Computed values

Y₂ZnIn in No. 44
functional: BEEF-vdW
N(E) within ~0.2 eV of E_F: 0.897 states/eV per atom
Fermi-surface average of v_F: 2.666 10⁵ m/s
total energy with respect to the P4/mmm structure: 102.7 meV atom⁻¹

Co₂Se₃ (cobalt(III) selenide) in No. 11, uniaxial strain ∥ [001]: +0.5%
functional: r2SCAN
N(E) within ~0.2 eV of E_F: 0.357 states/eV per atom

VCr5RhNi in Pmm2
functional: PBEsol
N(E) within ~0.2 eV of E_F: 1.559 states/eV per atom
DOS spin polarization near E_F: -0.45 %
maximum site-projected spin moment: 0.105 Bohr magnetons

V₃B₂ in No. 127
functional: LDA
N(E) within ~0.2 eV of E_F: 0.371 states/eV per atom

La₃Cu₂Sn₄ in No. 12, lattice parameters set to La₃Au₂Sn₄ values
functional: optB88-vdW
N(E) within ~0.2 eV of E_F: 0.458 states/eV per atom

PtNi₃SiGe in No. 187
functional: PBEsol
N(E) within ~0.2 eV of E_F: 0.588 states/eV per atom

RuRhCo₂Al₄ in No. 139, (001) in-plane biaxial strain of +1.5%, no out-of-plane cell relaxation
functional: SCAN+rVV10
remark: doubtful: the average over energy may be far from the value at the Fermi level itself, and can even change the other way
N(E) within ~0.2 eV of E_F: 0.246 states/eV per atom

Zr₄Ir₂Co in No. 166, P = 16 GPa
functional: PBEsol
N(E) within ~0.2 eV of E_F: 0.782 states/eV per atom
DOS spin polarization near E_F: 13.02 %
maximum site-projected spin moment: 0.651 Bohr magnetons

GdPdGa in No. 189
functional: PBEsol
N(E) within ~0.2 eV of E_F: 0.721 states/eV per atom
DOS spin polarization near E_F: -4.89 %
maximum site-projected spin moment: 6.990 Bohr magnetons

Ta₂Zn₃Al₃ in No. 47
functional: HSE06
N(E) within ~0.2 eV of E_F: 0.216 states/eV per atom

PtNi₂Cu₃ in No. 38, +1.12% shear, axes [001] and [100]
functional: r2SCAN
N(E) within ~0.2 eV of E_F: 0.655 states/eV per atom
energy relative to the unstrained structure: 0.185 meV atom⁻¹
shear stress: 0.435 GPa

ordered Sn₀.₅Si₀.₅C in No. 25
functional: rev-vdW-DF2
N(E) within ~0.2 eV of E_F: 0.336 states/eV per atom
Fermi-surface average of v_F: 6.467 10⁵ m/s

Eu2O2Se in P-3m1
functional: OFR2
N(E) within ~0.2 eV of E_F: 1.421 states/eV per atom
DOS spin polarization near E_F: 97.73 %
maximum site-projected spin moment: 5.917 Bohr magnetons

ScPdCu₃Ni in No. 160
functional: LDA
N(E) within ~0.2 eV of E_F: 0.424 states/eV per atom

Al (aluminum)
functional: vdW-DF-cx
N(E) within ~0.2 eV of E_F: 0.413 states/eV per atom
Fermi-surface average of v_F: 14.33 10⁵ m/s
arithmetic mean of the Voigt and Reuss shear moduli: 31.60 GPa
Hill-averaged Young's modulus: 84.13 GPa
elastic constant C11: 119.8 GPa
elastic constant C12: 64.68 GPa
experimental value: shear modulus = 25 GPa (fcc, 298 K), Young's modulus = 69 GPa (293 K), C11 = 107 GPa (single crystal, 300 K), C12 = 62.2 GPa (cubic, single crystal)

Y₂Co₅P₂ in No. 123, (001) in-plane biaxial strain of -3%
functional: optB86b-vdW
N(E) within ~0.2 eV of E_F: 0.635 states/eV per atom

Au₃POSe₃ in No. 8
functional: r²SCAN+D3(BJ)
N(E) within ~0.2 eV of E_F: 0.079 states/eV per atom

L10 CoNi, Cmmm starting structure
functional: WC
N(E) within ~0.2 eV of E_F: 1.087 states/eV per atom
Fermi-surface average of v_F: 3.392 10⁵ m/s
DOS spin polarization near E_F: -71.88 %
maximum site-projected spin moment: 1.708 Bohr magnetons
experimental value: CoNi (alloy, Fm-3m): ordered moment = 1.8 μB (for Co, neutron diffuse scattering)

cubic CaVO₃ in No. 221, lattice parameters set to SrVO₃ values
functional: WC
N(E) within ~0.2 eV of E_F: 0.337 states/eV per atom

ZrPt₆Cu in No. 123, P = 4 GPa
functional: PBEsol
N(E) within ~0.2 eV of E_F: 0.832 states/eV per atom

Zr4RuAlC2 in P-6m2, at 4 GPa
functional: PBEsol
N(E) within ~0.2 eV of E_F: 0.588 states/eV per atom

Lu₃HfN₄ in No. 65, lattice parameters set to Y₃HfN₄ values
functional: MS-PBEl
N(E) within ~0.2 eV of E_F: 0.137 states/eV per atom

Zr2PbP in P63/mmc
functional: HSE06
N(E) within ~0.2 eV of E_F: 0.610 states/eV per atom

HfMo₅ in No. 65
functional: HISS
N(E) within ~0.2 eV of E_F: 0.370 states/eV per atom

KVHFBr₂ in No. 47
functional: PBEsol
N(E) within ~0.2 eV of E_F: 0.490 states/eV per atom
DOS spin polarization near E_F: 100 %
maximum site-projected spin moment: 1.807 Bohr magnetons

NbFe4Rh in F-43m, spins tetrahedral
functional: LDA
N(E) within ~0.2 eV of E_F: 1.645 states/eV per atom
maximum site-projected spin moment: 1.243 Bohr magnetons
energy difference E − E(ferromagnetic start): 100.4 meV per Fe atom

L10 MnRh in No. 123, lattice parameters set to VRh values
functional: PBEsol
N(E) within ~0.2 eV of E_F: 1.469 states/eV per atom
Fermi-surface average of v_F: 3.464 10⁵ m/s
DOS spin polarization near E_F: 13.98 %
maximum site-projected spin moment: 2.857 Bohr magnetons
experimental value: unstrained MnRh (tetragonal CuAu (L1_0) type, P4/mmm): ordered moment = 2.3 μB (for Mn, 77 K, neutron diffraction)

Sc₄RuAg₃ in No. 123
functional: vdW-DF2
N(E) within ~0.2 eV of E_F: 0.907 states/eV per atom

PdCu in No. 166
functional: HSE06
N(E) within ~0.2 eV of E_F: 0.294 states/eV per atom
Fermi-surface average of v_F: 10.19 10⁵ m/s

Cu₃Pb in No. 139
functional: LDA
N(E) within ~0.2 eV of E_F: 0.290 states/eV per atom
Fermi-surface average of v_F: 8.776 10⁵ m/s

Lu₂AlSi₂ in No. 71
functional: LDA
N(E) within ~0.2 eV of E_F: 0.455 states/eV per atom

ordered Hf₀.₅Ti₀.₅MoSi₂ in No. 25, P = 4.5 GPa
functional: r2SCAN
N(E) within ~0.2 eV of E_F: 0.406 states/eV per atom